Within DFT (r2SCAN), hexagonal-diamond germanium is found to have a lattice parameter a of 3.997 angstrom, a cell parameter along the c axis of 6.600 angstrom, a density of 5.285 g/cc and an average distance from each atom to its closest neighbor of 2.452 angstrom. Measurements on Ge (P63/mmc) find a = 3.986, c = 6.577 Å (nanostructure, synchrotron X-ray diffraction). Measurements on Ge (cubic, Fd-3m) find a density of 5.33 g/cm³ (298 K). FeCo₂PtN (#123) was studied in DFT (r2SCAN) (remark: without LO-TO splitting), where its highest phonon wavenumber at q = 0 (without LO–TO splitting) equals 658 cm^-1. tetradymite (Bi₂Te₂S) was studied in rVV10, where its mean atomic volume equals 32.8 Å3/atom. In the lab, Bi2Te2S (R-3m) shows a volume of 32.48 Å³/atom (diffraction). GaAlBP₃ (#44) was studied in MACE-MPA-0 (machine-learned potential), where its frequency of the lowest Γ-point optical mode (negative values denote imaginary frequencies) equals 100.7 cm^-1. Within DFT (r2SCAN), AlNbO4 (P2/c) (+2% biaxial strain in the (100) plane) is found to have a theoretical band gap of 3.54 eV. Within DFT (r2SCAN), TaAsP (#129) is found to have an average DOS within approximately ±0.2 eV of the Fermi level of 0.343 states/eV per atom, a Drude plasma energy ħω_p averaged over directions of 4.939 eV, a basal-plane Drude plasma energy ħω_p of 5.612 eV, a Drude plasma frequency for light polarized along c of 3.191 eV, a ρ × λ (directional average) of 13.82 10⁻¹⁶ Ω m² and an in-plane ρ_0 × λ (⊥ c) of 11.10 10⁻¹⁶ Ω m². Within HSE06@PBE, cadmium diarsenide (CdAs₂) (#98) (external pressure of 1.5 GPa) is found to have a theoretical minimum direct band gap of 1.415 eV. Within rVV10, NbReSeTe₃ (#156) is found to have a DOS spin polarization near E_F of 5.75 %, a G_Hill of 18.56 GPa, a Young's modulus E in the Hill approximation of 48.18 GPa, a second-order elastic constant C11 of 84.27 GPa, a second-order elastic constant C12 of 48.41 GPa and a second-order elastic constant C13 of 10.68 GPa. Within DFT (PBEsol), Ta₂WCo (#225) is found to have a second-order elastic constant C12 of 175.4 GPa, a second-order elastic constant C44 of 100.6 GPa, a largest atomic spin magnetic moment of 0.944 μ_B, a Poisson's ratio from the Hill-averaged bulk and shear moduli of 0.318, an isotropic aggregate V_P of 4.770 km/s and a polycrystalline transverse sound velocity of 2.462 km/s. Within DFT (r2SCAN), Na2AgPoF (P4/mmm) is found to have a density of 6.058 g/cc, an average distance from each atom to its closest neighbor of 2.502 angstrom, an avg. distance from Na to its 2 NNs of 2.247 angstrom and an avg. distance from Ag to its 2 NNs of 2.592 angstrom. SrZnSn (#194) was studied in hybrid DFT (HSE06), where its frequency of the lowest Γ-point optical mode (negative values denote imaginary frequencies) equals 60.10 cm^-1. Hf2TiAlC4 (Pmmm) was studied in optPBE-vdW, where its average DOS within approximately ±0.2 eV of the Fermi level equals 0.342 states/eV per atom.